First-principles data

Within r2SCAN meta-GGA, Y4AsO4Cl [P2/m] (ε_[010] = +1%, uniaxial) is found to have a longest distance from Y to its first shell of neighbours of 2.361 Å and a mean transverse strain of -0.275 %. AlInGa2O6 [P-3m1] (under biaxial strain of -1.5% in the (10-10) plane) was studied in MACE-MPA-0 (machine-learned potential), where its volume equals 10.9 Å³ per atom. Within HSE06 hybrid DFT, SrPbBr4 [P4/nmm] (at 8 GPa) is found to have a computed smallest direct gap of 3.190 eV. Within DFT-LDA, TiGe3O6 [P4/mmm] is found to have a volume of 10.6 Å³ per atom. Cd3HgTe4 [Pm] (uniaxial ε_[010] = +3%, ε⊥ = 0) was studied in optB88-vdW (remark: doubtful: the gap is so narrow that the bands may be crossed or inverted), where its computed smallest direct gap equals 0.043 eV. Experiment gives Cd0.75Hg0.25Te (alloy, F-43m) an optical gap of 1.03 eV (film, electrodeposited, annealed at 300 C, optical absorption). Within PBE+D3(BJ), orthorhombic tridymite (SiO2) [C2221] (ε_[100] = -0.75%, uniaxial) is found to have a volume of 14.5 Å³ per atom. Experiment gives unstrained SiO2 (C2221) a volume of 15.08 Å³/atom (diffraction). LiScCo4Se8 [F-43m] was studied in r2SCAN meta-GGA, where its volume equals 19.5 Å³ per atom. Within DFT (PBE), In4P3N [P-43m] (under biaxial strain of +0.8% in the (001) plane) is found to have a volume of 23.7 Å³ per atom. Al5NP2As2 [R3m] (lattice parameters set to Ga5NP2As2 values) was studied in DFT (PBE) (remark: doubtful: the gap is so narrow that the bands may be crossed or inverted), where its computed smallest direct gap equals 0.041 eV. Within optB88-vdW, a two-dimensional (2D) nanosheet of PbCl2 (lattice parameters set to PbBr2 values) is found to have an ionization energy of 7.64 eV. Within DFT-LDA, CdCl2-type NiI2 [R-3m] is found to have a largest spin moment on one atom of 0.999 μB. Experiment gives it an ordered moment of 1.6 μB (for Ni, at 4.2 K). CdPbSSe [R3m] was studied in PET-OMAD-S (machine-learned potential), where its shear modulus (Hill average) equals 24.56 GPa, its Young's modulus (Hill average) equals 65.16 GPa, its elastic constant C11 equals 92.23 GPa, its elastic constant C12 equals 47.82 GPa, its elastic constant C13 equals 47.98 GPa and its elastic constant C33 equals 91.30 GPa. Within HSE03, AlB3N4 [Imm2] is found to have a computed smallest direct gap of 4.023 eV. Within DFT (PBE), ZnRuPBi [R3m] (on the lattice of CdRuPBi) is found to have a density of states within about 0.2 eV of the Fermi level of 0.702 states/eV per atom and a mean Fermi velocity of 4.292 10⁵ m/s. InBSb2 [R3m] was studied in PET-MAD-S 1.6 (machine-learned potential) (remark: without LO-TO splitting), where its highest zone-center phonon equals 543 cm⁻¹. FePt2Ni [Pmmm] (ε_[001] = -1.2%, uniaxial) was studied in EAM (force field), where its volume equals 12.7 Å³ per atom. Within MACE-MPA-0 (machine-learned potential), CaTa2O6 [P42/mnm] is found to have a bulk modulus of 173 GPa. Within revPBE, MgSc2C2 [P-3m1] is found to have a density of states within about 0.2 eV of the Fermi level of 0.058 states/eV per atom. ScAlO3 [I4/mcm] was studied in DFT (PBEsol), where its computed smallest direct gap equals 2.729 eV. Within PBE+D3, KAu3S2 [C2/m] (under biaxial strain of -0.75% in the (001) plane) is found to have a computed smallest direct gap of 1.289 eV. Within DFT (PBE), LiAu [R-3m] is found to have a volume of 16.2 Å³ per atom. Within r2SCAN meta-GGA, Cs4Ni3ZnF12 [R-3m] is found to have a magnetic moment of 0.30 μB per atom. WReS2Te2 [P-6m2] was studied in r2SCAN+rVV10, where its density of states within about 0.2 eV of the Fermi level equals 0.402 states/eV per atom. Within rev-vdW-DF2, Ga4TeSe3 [P-3m1] (P-3m1 ordered phase, 17% dissimilar pairs) is found to have a volume of 26.4 Å³ per atom. ScSiGeNbO8 [I-4m2] was studied in r2SCAN meta-GGA, where its formation energy equals -2.83 eV per atom. Within r2SCAN meta-GGA, In2NSb [R3m] is found to have a density of states within about 0.2 eV of the Fermi level of 0.293 states/eV per atom. Within DFT (PBE), YPbPS [P4/mmm] (under biaxial strain of -4.5% in the (001) plane, other dimensions fixed) (remark: doubtful) is found to have a density of states within about 0.2 eV of the Fermi level of 0.055 states/eV per atom. V2WMoS8 [Pmm2] (-0.75% biaxial strain in the (010) plane) was studied in PBE+D3(BJ), where its volume equals 16.6 Å³ per atom. Ge3Si3N8 [P-6] (under biaxial strain of +3% in the (0001) plane) was studied in PET-MAD-S 1.6+D3(BJ) (machine-learned potential), where its energy relative to the unstrained cell equals 28.98 meV/atom and its mean in-plane stress, positive in tension equals 13.44 GPa. IrMn3N [Pm-3m] was studied in SevenNet-0 (machine-learned potential), where its formation energy equals -0.17 eV per atom. WCrO6 [P4/mmm] was studied in MACE-MPA-0 (machine-learned potential), where its volume equals 13.8 Å³ per atom. Al5P2As3 [R3m] (+1% biaxial strain in the (0001) plane) was studied in r2SCAN meta-GGA, where its hole mass (harmonic mean over directions) equals 0.308 m_e.